Calculated properties

According to DFT-PBEsol, Ta7Cr (I4/mmm) (remark: without LO-TO splitting) has a highest phonon wavenumber at q = 0 (without LO–TO splitting) of 207 cm^-1. According to DFT-PBEsol, intermetallic VNb$_7$ (P4/mmm, No. 123) (remark: without LO-TO splitting) has a highest phonon wavenumber at q = 0 (without LO–TO splitting) of 228 cm^-1. At the DFT-r2SCAN level, ScCr$_2$AlO$_6$ (scandium chromium aluminum oxide) (R3, No. 146) (remark: without LO-TO splitting) shows a highest phonon wavenumber at q = 0 (without LO–TO splitting) of 682 cm^-1. At the PET-OMat-S (machine-learned potential) level, intermetallic RuCoNi$_2$Al$_4$ (Amm2, No. 38) (remark: without LO-TO splitting) shows a highest phonon wavenumber at q = 0 (without LO–TO splitting) of 421 cm^-1. According to DFT-PBEsol, intermetallic MnRh$_2$In (P4/mmm, No. 123) (biaxially strained by +2% in the (001) plane) (remark: without LO-TO splitting) has a highest phonon wavenumber at q = 0 (without LO–TO splitting) of 242 cm^-1. According to r2SCAN+D3(BJ), SF6 (Im-3m) (at 6 GPa) (remark: without LO-TO splitting) has a highest phonon wavenumber at q = 0 (without LO–TO splitting) of 888 cm^-1. According to DFT-PBEsol, antifluorite dimagnesium stannide (remark: without LO-TO splitting) has a highest phonon wavenumber at q = 0 (without LO–TO splitting) of 217 cm^-1. As measured, it has a highest zone-centre phonon of 221 cm⁻¹ (antifluorite, ceramic, 300 K, Raman spectroscopy). According to SevenNet-0 (machine-learned potential), Mg$_2$FePtO$_6$ (magnesium iron platinum oxide) (R$\bar{3}$, No. 148) (remark: without LO-TO splitting) has a highest phonon wavenumber at q = 0 (without LO–TO splitting) of 596 cm^-1. According to PET-OMat-S (machine-learned potential), intermetallic Rb$_2$AuBi (Cmcm, No. 63) (remark: without LO-TO splitting) has a highest phonon wavenumber at q = 0 (without LO–TO splitting) of 138 cm^-1. At the MACE-MPA-0 (machine-learned potential) level, CCr$_4$N (I$\bar{4}$m2, No. 119) (remark: without LO-TO splitting) shows a highest phonon wavenumber at q = 0 (without LO–TO splitting) of 579 cm^-1. According to DFT-r2SCAN, AsMgOY (P4/nmm, No. 129) (remark: without LO-TO splitting) has a highest phonon wavenumber at q = 0 (without LO–TO splitting) of 470 cm^-1. According to MACE-MPA-0 (machine-learned potential), Ta$_5$Mo$_3$N$_8$ (tantalum molybdenum nitride) (Amm2, No. 38) (remark: without LO-TO splitting) has a highest phonon wavenumber at q = 0 (without LO–TO splitting) of 576 cm^-1. At the DFT-r2SCAN level, Hf$_3$ZrO$_8$ (hafnium zirconium oxide) (Amm2, No. 38) (biaxially strained by +2% in the (001) plane) (remark: without LO-TO splitting) shows a highest phonon wavenumber at q = 0 (without LO–TO splitting) of 662 cm^-1. According to PET-OMat-S (machine-learned potential), intermetallic Mg$_4$PdRh (Cmmm, No. 65) (remark: without LO-TO splitting) has a highest phonon wavenumber at q = 0 (without LO–TO splitting) of 304 cm^-1. At the EAM (force field) level, TiCu5 (F-43m) (remark: without LO-TO splitting) shows a highest phonon wavenumber at q = 0 (without LO–TO splitting) of 390 cm^-1. At the PET-OMat-S (machine-learned potential) level, Nd$_2$FeCoO$_6$ (neodymium iron cobalt oxide) (P4/mmm, No. 123) (remark: without LO-TO splitting) shows a highest phonon wavenumber at q = 0 (without LO–TO splitting) of 681 cm^-1. According to DFT-PBEsol, FeCoAl2 (P4/mmm) (remark: without LO-TO splitting) has a highest phonon wavenumber at q = 0 (without LO–TO splitting) of 382 cm^-1. According to DFT-PBEsol, GaNbO4 (Cmmm) (remark: without LO-TO splitting) has a highest phonon wavenumber at q = 0 (without LO–TO splitting) of 797 cm^-1. According to PET-OMat-S (machine-learned potential), CdSSnTe (Cm, No. 8) (remark: without LO-TO splitting) has a highest phonon wavenumber at q = 0 (without LO–TO splitting) of 250 cm^-1. According to SevenNet-0+D3(BJ) (machine-learned potential), AlNO$_2$Zn$_2$ (Cmc2$_1$, No. 36) (remark: without LO-TO splitting) has a highest phonon wavenumber at q = 0 (without LO–TO splitting) of 759 cm^-1. According to PET-OMat-S (machine-learned potential), ZrNi2Cd3 (P6/mmm) (remark: without LO-TO splitting) has a highest phonon wavenumber at q = 0 (without LO–TO splitting) of 287 cm^-1. According to SOGGA11, intermetallic ThBi (R$\bar{3}$m, No. 166) (remark: without LO-TO splitting) has a highest phonon wavenumber at q = 0 (without LO–TO splitting) of 127 cm^-1. At the SevenNet-l3i5 (machine-learned potential) level, Zr$_6$CoSe$_2$ (zirconium cobalt selenide) (P$\bar{6}$2m, No. 189) (remark: without LO-TO splitting) shows a highest phonon wavenumber at q = 0 (without LO–TO splitting) of 210 cm^-1. According to SevenNet-0 (machine-learned potential), InGa$_4$Al$_2$As$_7$ (indium gallium aluminum arsenide) (R3m, No. 160) (remark: without LO-TO splitting) has a highest phonon wavenumber at q = 0 (without LO–TO splitting) of 297 cm^-1. According to DFT-PBEsol, intermetallic RuNiAl (P3m1, No. 156) (remark: without LO-TO splitting) has a highest phonon wavenumber at q = 0 (without LO–TO splitting) of 371 cm^-1. At the DFT-r2SCAN level, α-YDS (+1% uniaxial deformation along [001], cell otherwise fixed) (remark: without LO-TO splitting) shows a highest phonon wavenumber at q = 0 (without LO–TO splitting) of 1035 cm^-1. According to PET-OMat-S (machine-learned potential), MgAu5Sn (P4/mmm) (remark: without LO-TO splitting) has a highest phonon wavenumber at q = 0 (without LO–TO splitting) of 207 cm^-1. According to PET-OMAD-S (machine-learned potential), intermetallic CaLaAuGa (F$\bar{4}$3m, No. 216) (remark: without LO-TO splitting) has a highest phonon wavenumber at q = 0 (without LO–TO splitting) of 169 cm^-1. According to PET-MAD-S 1.6 (machine-learned potential), Hg$_4$S$_2$SeTe (I$\bar{4}$2m, No. 121) (remark: without LO-TO splitting) has a highest phonon wavenumber at q = 0 (without LO–TO splitting) of 247 cm^-1. At the DFT-r2SCAN level, CaPb3 (Pm-3m) (remark: without LO-TO splitting) shows a highest phonon wavenumber at q = 0 (without LO–TO splitting) of 149 cm^-1. At the DFT-PBEsol level, GeMo$_2$Pd$_2$Si (Pmc2$_1$, No. 26) (remark: without LO-TO splitting) shows a highest phonon wavenumber at q = 0 (without LO–TO splitting) of 391 cm^-1. According to PET-OMat-S (machine-learned potential), intermetallic Au$_6$InSn (Cmmm, No. 65) (remark: without LO-TO splitting) has a highest phonon wavenumber at q = 0 (without LO–TO splitting) of 151 cm^-1.